Computed values

When Li(Ga) (9-fold site) in hexagonal La-Pt-Ga compound LaPt6Ga4 in P-6m2 (1/12 substitution) is calculated with GGA-PBEsol, the substitution energy E_sub is 0.44 eV.
We ran GGA-PBEsol on neutral Rh(Ga) in tetragonal Rh-Pd-Ga compound RhPdGa in I4mm (calculated in a cell of 27 atoms) and found that its density of states within about 0.4 eV of the Fermi energy is 0.821 states/eV per atom.
We ran AM05 on neutral Sn(Bi) in tetragonal In-Sn-Bi compound In9SnBi2 in P4/mmm (24-atom supercell, elemental reference states) (remark: doubtful: it includes the strain energy of another functional's geometry) and found that its formation energy E_f is 0.13 eV.
We ran r2SCAN meta-GGA on Sn(V) in inverse trirutile V2WO6 (1/8 substitution) and found that its lattice parameter a is 4.641 Å, its c-axis lattice parameter is 8.952 Å, its mean dopant–neighbour distance over the 6 closest atoms is 2.047 Å and its ΔV_atom/V_atom is 1.813 %.
We ran r2SCAN meta-GGA on ZrPt5 in P2/m and found that its density of states within about 0.4 eV of the Fermi energy is 0.709 states/eV per atom.
We ran r²SCAN+SOC on Te(Ga) (site 1 of 2) in hexagonal gallium sesquisulfide (1/12 substitution) (remark: doubtful: it includes the strain energy of another functional's geometry) and found that its substitution energy E_sub is 3.38 eV.
We ran PET-OMat-S (machine-learned potential) on hexagonal Y2NiAs2 (yttrium nickel arsenide) in P63/mmc (remark: without LO-TO splitting) and found that its highest phonon wavenumber at q = 0 (without LO–TO splitting) is 250 cm^-1.
We ran EV93 on rhombohedral Sr3ZnPtO6 (strontium zinc platinum oxide) in R-3c and found that its computed max. energy gap near E_F is 2.836 eV and its computed E_gap (HOMO-LUMO) is 2.836 eV.
When tolovkite (IrSbS) in P213 is calculated with PET-OMat-S (machine-learned potential), the mean atomic volume is 18.9 A^3/atom. As measured, IrSbS (Pca21) has a volume of 18.23 Å³/atom (diffraction).
We ran GGA-PBEsol on the (10-10) facet of trigonal LiGaPb2O6 (lithium gallium lead oxide) in P-31m (film thickness 4.7 Å) and found that its E_vac − E_VBM is 5.95 eV.
When B substituting for Te in NiAs-type ScTe in P63/mmc (25% B) is calculated with HISS, the density of states within about 0.4 eV of the Fermi energy is 0.590 states/eV per atom.
When neutral V(Zr) in tetragonal Sc2ZrAlC (scandium zirconium aluminum carbide) in P4/mmm (calculated in a cell of 30 atoms) is calculated with r2SCAN meta-GGA, the density of states within about 0.4 eV of the Fermi energy is 0.340 states/eV per atom.